Calculated properties

Q: What does DFT-PBE give for α-Ga (at 10 GPa)?
A: The volume per atom is 18 Å³/atom.
In the lab, Ga (Cmce) at ambient pressure shows a volume of 19.59 Å³/atom (diffraction).

Q: What does EAM (force field) give for Cu (Fm-3m) (-1.6% biaxial strain in the (001) plane)?
A: The volume per atom is 12 Å³/atom.
In the lab, unstrained Cu (Fm-3m) shows a volume of 11.83 Å³/atom (diffraction).

Task: estimate the DFT-PBEsol result for AuSb2 (Pa-3) (at 2 GPa).
Answer: volume per atom 24 Å³/atom
As measured, AuSb2 (Pa-3) at ambient pressure has a volume of 24.60 Å³/atom (diffraction).

Q: What does PET-OMAD-S (machine-learned potential) give for Cu2As (P4/nmm)?
A: The volume per atom is 14 Å³/atom.
Measurements on it find a volume of 14.21 Å³/atom (diffraction).

Q: What does PBEsol+D3 give for CdTe (uniaxial strain ε = +0.8% along [110])?
A: The volume per atom is 33 Å³/atom.
When unstrained CdTe (F-43m) is measured, the volume is 34.01 Å³/atom (diffraction).

Task: estimate the DFT-PBE result for MgPd3 (I4/mmm).
Answer: volume per atom 16 Å³/atom

Task: estimate the GFN1-xTB (tight binding) result for hexagonal diamond Si (P63/mmc).
Answer: volume per atom 22 Å³/atom
As measured, Si (Fd-3m) has a volume of 20.02 Å³/atom (diffraction).

Task: estimate the revTPSS result for Ru.
Answer: volume per atom 13 Å³/atom
Experimentally, Ru (P63/mmc) has a volume of 13.57 Å³/atom (diffraction).

Task: estimate the PET-OMAD-S (machine-learned potential) result for Mg3ScB8 (P6/mmm).
Answer: volume per atom 10 Å³/atom

Task: estimate the PET-MAD-S 1.6 (machine-learned potential) result for beta-Li3N.
Answer: volume per atom 8 Å³/atom
Experimentally, Li3N (P6/mmm) has a volume of 11.36 Å³/atom (diffraction).

Q: What does PET-OMat-S (machine-learned potential) give for Cs2SnBr2Cl4 (I4/mmm)?
A: The volume per atom is 36 Å³/atom.

Task: estimate the DFT-PBE result for α-ThSi2-type LaSi2 (I41/amd).
Answer: volume per atom 22 Å³/atom

Task: estimate the DFT (LDA) result for antifluorite Mg2Ge.
Answer: volume per atom 21 Å³/atom

Q: What does DFT-PBE give for Mg8SnSi3 (Pm-3m)?
A: The volume per atom is 23 Å³/atom.

Task: estimate the PET-OMAD-S (machine-learned potential) result for alpha-GeTe (biaxially strained by -2% in the (0001) plane).
Answer: volume per atom 26 Å³/atom
Experiment gives unstrained GeTe (Fm-3m) a volume of 27.16 Å³/atom (diffraction).

Q: What does DFT (LDA) give for GaAlO3 (R3m) (biaxially strained by -1% in the (0001) plane) (remark: doubtful: it relaxed to a cell whose proportions differ from the given one's by over 8%)?
A: The volume per atom is 9 Å³/atom.